SOGGA11 predicts that orthorhombic In<sub>4</sub>GaP<sub>2</sub>As<sub>3</sub> (space group Imm2) ((001)-plane biaxial strain: +3%) has a strain energy E<sub>s</sub> of 8.363 meV atom⁻¹ and an average in-plane normal stress (+ tensile, − compressive) of 1.663 GPa.
HSE06+D3(BJ) gives Hf4Se3S5 (space group P3m1) a computed smallest direct gap of 1.452 eV.
DFT (r2SCAN) gives alpha-cristobalite GeO<sub>2</sub> (space group P4<sub>1</sub>2<sub>1</sub>2) ((100)-plane biaxial strain: -0.5%) a strain energy E<sub>s</sub> of 0.123 meV atom⁻¹ and an average in-plane normal stress (+ tensile, − compressive) of -0.270 GPa.
r2SCAN+SOC predicts that orthorhombic ordered Ti<sub>0.75</sub>Zr<sub>0.25</sub>Ru (space group Pmmm) (at the lattice parameters of Ti<sub>3</sub>NbRu<sub>4</sub>) has a density of electronic states g(E) within roughly 0.2 eV on either side of the Fermi level of 0.253 states/eV per atom.
r2SCAN+SOC gives trigonal B<sub>3</sub>P<sub>2</sub>Bi (space group P3m1) an E<sub>form</sub> of 0.20 eV per atom.
DFT-PBEsol gives orthorhombic CuIrW<sub>2</sub> (space group Cmmm) (remark: without LO-TO splitting) a highest optical phonon frequency at Γ of 223 1/cm.
RS-DDH gives rhombohedral Sr<sub>2</sub>NBr (space group R3m) (at the lattice parameters of Ca<sub>2</sub>NBr) a computed E<sub>g</sub> of 3.15 eV.
HSE06+D3(BJ) predicts that trigonal VSSe (space group P3m1) (at the lattice parameters of HfSSe) has a net magnetization of 0.37 μ_B/atom.
GFN1-xTB (tight binding) predicts that trigonal MoTi<sub>2</sub>S<sub>5</sub>Se (space group P3m1) (remark: doubtful: it relaxed to a cell whose proportions differ from the given one's by over 8%) has a second-order elastic constant C<sub>33</sub> of 70.90 GPa, a second-order elastic constant C<sub>44</sub> of 5.22 GPa and a Voigt-Reuss-Hill Poisson ratio ν<sub>VRH</sub> of 0.330.
TM gives Ba3Zn3SbAs2H3 (space group R3) (remark: doubtful: the cell isn't fully relaxed) an electron effective mass of 0.18 m0.
DFT (r2SCAN) gives monoclinic Cu<sub>3</sub>CsS<sub>2</sub> (space group C2/m) (at the lattice parameters of TlCu<sub>3</sub>S<sub>2</sub>) a computed smallest direct gap of 1.085 eV.
PET-OMat-S (machine-learned potential) gives hexagonal RuSc<sub>6</sub>P<sub>2</sub> (space group P-62m) a second-order elastic constant C<sub>44</sub> of 57.85 GPa, a Voigt-Reuss-Hill Poisson ratio ν<sub>VRH</sub> of 0.331, a longitudinal wave velocity of the polycrystalline aggregate of 5.633 km s⁻¹, an isotropic aggregate V<sub>S</sub> of 2.830 km s⁻¹ and a Θ<sub>D</sub> (elastic) of 352.4 K.
DFT-PBEsol predicts that Cs3TlF4 (space group R3m) has an atomic volume of 25.7 Å³/atom.
PET-OMat-S (machine-learned potential) gives tetragonal HfSe (space group I4<sub>1</sub>md) an atomic volume of 19.5 Å³/atom.
DFT-PBEsol gives FrInTe2 (space group P63/mmc) a lowest zone-center optical phonon frequency (negative if imaginary) of 24.38 1/cm.
DFT (r2SCAN) predicts that tetragonal ZnRuBa<sub>2</sub>N (space group P4/mmm) has an E<sub>form</sub> of -0.33 eV per atom.
r2SCAN+rVV10 gives TiTaNi2Si2 (space group Amm2) an E<sub>form</sub> of -0.37 eV per atom.
DFT (r2SCAN) predicts that orthorhombic AlPt<sub>4</sub>Ti (space group Cmmm) ((001)-plane biaxial strain: +3%) has a lattice parameter a of 4.178 Å, a unit cell dimension b of 11.52 Å, a c-axis length of 3.818 Å, a volumetric mass density of 15.45 g cm⁻³, a mean NN distance of 2.593 Å and a minimum first-shell distance around Pt of 2.569 Å.
DFT-PBEsol predicts that tetragonal Ag<sub>8</sub>ScHf (space group P4/m) has an atomic volume of 17.2 Å³/atom.
SG4 gives rhombohedral Ga<sub>5</sub>InBSb<sub>7</sub> (space group R3m) an E<sub>form</sub> of 0.10 eV per atom.
DFT-PBEsol gives triclinic CuZn<sub>2</sub>Au<sub>6</sub> (space group P-1) a mean Zn–neighbor distance (12 nearest neighbors) of 2.761 Å.
DFT (r2SCAN) gives orthorhombic ordered Cd<sub>0.25</sub>Zn<sub>0.75</sub>S (space group Amm2) (at the lattice parameters of MgZn<sub>3</sub>S<sub>4</sub>) a lowest zone-center optical phonon frequency (negative if imaginary) of 47.41 1/cm, a direction-averaged optical dielectric constant of 5.473 and a n<sub>∞</sub> (orientational average) of 2.340.
DFT-PBEsol predicts that Ni3In2Ge (space group P6/mmm) (-2.4% biaxial strain in the (11-20) plane) has an out-of-plane strain ε<sub>⊥</sub> for the (11-20) orientation of 2.579 %.
WC predicts that cubic Ba<sub>4</sub>As (space group Pm-3m) has an E<sub>form</sub> of -0.35 eV per atom.
DFT-PBEsol predicts that rhombohedral KNbO3 (space group R3m) (+1% uniaxial strain along [1-100]) (remark: doubtful: the cells may differ in a second way, such as a distortion that only some of them made, so their differences needn't come from the stated change) has an atomic volume of 12.9 Å³/atom. Measurements on unstrained KNbO3 (P4mm) find a volume of 12.98 Å³/atom (diffraction).
DFT (r2SCAN) gives rhombohedral GaW<sub>2</sub>C (space group R3m) ((0001)-plane biaxial strain: +1.2%) an out-of-plane strain ε<sub>⊥</sub> for the (0001) orientation of -1.400 %.
SevenNet-0 (machine-learned potential) predicts that trigonal CsGeO<sub>6</sub>I (space group P312) (remark: without LO-TO splitting) has a highest optical phonon frequency at Γ of 637 1/cm.
vdW-DF-cx gives orthorhombic CaO<sub>2</sub> (space group Pna2<sub>1</sub>) ((001)-plane biaxial strain: -3%) an atomic volume of 11.9 Å³/atom.
DFT (r2SCAN) predicts that orthorhombic NiTiGe (space group Pnma) (remark: without LO-TO splitting) has a highest optical phonon frequency at Γ of 314 1/cm.
MACE-MPA-0 (machine-learned potential) gives cubic InW<sub>3</sub> (space group Pm-3n) a longitudinal wave velocity of the polycrystalline aggregate of 4.751 km s⁻¹, an isotropic aggregate V<sub>S</sub> of 2.264 km s⁻¹ and a Θ<sub>D</sub> (elastic) of 296.1 K.
DFT (r2SCAN) predicts that KCoSe2 (space group R3m) has a lowest zone-center optical phonon frequency (negative if imaginary) of 104.4 1/cm.
optB88-vdW gives trigonal Al<sub>3</sub>InN<sub>3</sub>As (space group P3m1) an atomic volume of 14.9 Å³/atom.